Calculated properties

At the SCAN level, hexagonal Rb2CdHfTe4 (P-6m2, #187) (remark: doubtful: it includes the strain energy of another functional's geometry) shows a ΔE_f of -0.59 eV per atom. According to LDA, RbLiPb2Cl6 (P4/mmm) has a ΔE_f of -1.38 eV per atom. According to revPBE, Ti2SiGe3 (Cm) (remark: doubtful: it includes the strain energy of another functional's geometry) has a ΔE_f of -0.11 eV per atom. According to SevenNet-l3i5 (machine-learned potential), rhombohedral ordered Ga0.5Al1.5O3 (R3, #146) has a ΔE_f of -2.71 eV per atom. At the PBEsol level, monoclinic NiAg3In8 (C2, #5) shows a ΔE_f of -0.07 eV per atom. According to PET-MAD-S 1.6 (machine-learned potential), Hg6PSb (P-6m2) (remark: doubtful: it includes the strain energy of another functional's geometry) has a ΔE_f of 0.35 eV per atom. At the LDA level, cubic Ba2ScSbS6 (Fm-3m, #225) shows a ΔE_f of -1.44 eV per atom. At the SCAN level, Pb2ZrTiO6 (P4mm) (remark: doubtful: it includes the strain energy of another functional's geometry) shows a ΔE_f of -2.66 eV per atom. According to PBEsol, tetragonal CaMgMo2Se8 (I-4, #82) has a ΔE_f of -0.48 eV per atom. According to PBE, ZrTe (P-6m2) has a ΔE_f of -0.91 eV per atom. At the PET-OMAD-S (machine-learned potential) level, trigonal Hf2S2SeTe (P3m1, #156) (remark: doubtful: it includes the strain energy of another functional's geometry) shows a ΔE_f of -1.19 eV per atom. According to PBE+D3(BJ), NaMgF3 (Pm-3m) has a ΔE_f of -3.26 eV per atom. Experiment gives NaMgF3 (Pnma) a formation enthalpy of -1702 kJ/mol (powder, 298 K, precipitation calorimetry). At the PET-OMat-S (machine-learned potential) level, GeSiCSn (P3m1) shows a ΔE_f of 0.38 eV per atom. At the PBE level, MgZnO2 (P3m1) (remark: doubtful: it includes the strain energy of another functional's geometry) shows a ΔE_f of -2.01 eV per atom. According to PBEsol, FeCoB2 (P21/m) has a ΔE_f of -0.43 eV per atom. At the PBE level, orthorhombic Tm2Fe3Ge3 (Amm2, #38) shows a ΔE_f of -0.22 eV per atom. According to PET-MAD-S 1.6 (machine-learned potential), LiSbS2 (P4/mmm) has a ΔE_f of -0.72 eV per atom. At the MACE-MPA-0 (machine-learned potential) level, tetragonal MoReS6 (P4/m, #83) shows a ΔE_f of -0.06 eV per atom. According to PBEsol, Ni6PbSb (P4/mmm) (remark: doubtful: it includes the strain energy of another functional's geometry) has a ΔE_f of -0.04 eV per atom. According to PET-MAD-S 1.6+D3(BJ) (machine-learned potential), Rb4TiPtBr12 (P-3m1) has a ΔE_f of -1.62 eV per atom. According to LDA, tetragonal PbTiO2S (P4/mmm, #123) has a ΔE_f of -2.01 eV per atom. At the r2SCAN level, tetragonal NaLaZr2O6 (P4/mmm, #123) shows a ΔE_f of -3.43 eV per atom. At the LDA level, trigonal HgGeNAs (P3m1, #156) shows a ΔE_f of 0.29 eV per atom. At the PBE+D3 level, hexagonal AlB3P4 (P-6m2, #187) shows a ΔE_f of 0.39 eV per atom. At the PBE+D3(BJ) level, tetragonal CdSn3O4 (P4mm, #99) shows a ΔE_f of -1.17 eV per atom. According to PBEsol, cubic Co3PbC (Pm-3m, #221) has a ΔE_f of 0.19 eV per atom. At the r2SCAN level, orthorhombic PtGa4 (Ccce, #68) (remark: doubtful: this method may have relaxed the cell to another structure than the given one) shows a ΔE_f of -0.32 eV per atom. According to PBE, tetragonal In2GaAlSb4 (P-4m2, #115) has a ΔE_f of -0.13 eV per atom. At the AM05 level, Al3As2Sb (I-4m2) shows a ΔE_f of -0.26 eV per atom. According to SevenNet-l3i5 (machine-learned potential), tetragonal Sr3HfSnO7 (I4mm, #107) has a ΔE_f of -2.79 eV per atom. According to PBEsol, BaPbTi2O6 (P4/mmm) has a ΔE_f of -2.83 eV per atom. At the PET-OMat-S (machine-learned potential) level, rhombohedral ordered Zr0.4Hf0.6N (R-3m, #166) shows a ΔE_f of -1.81 eV per atom.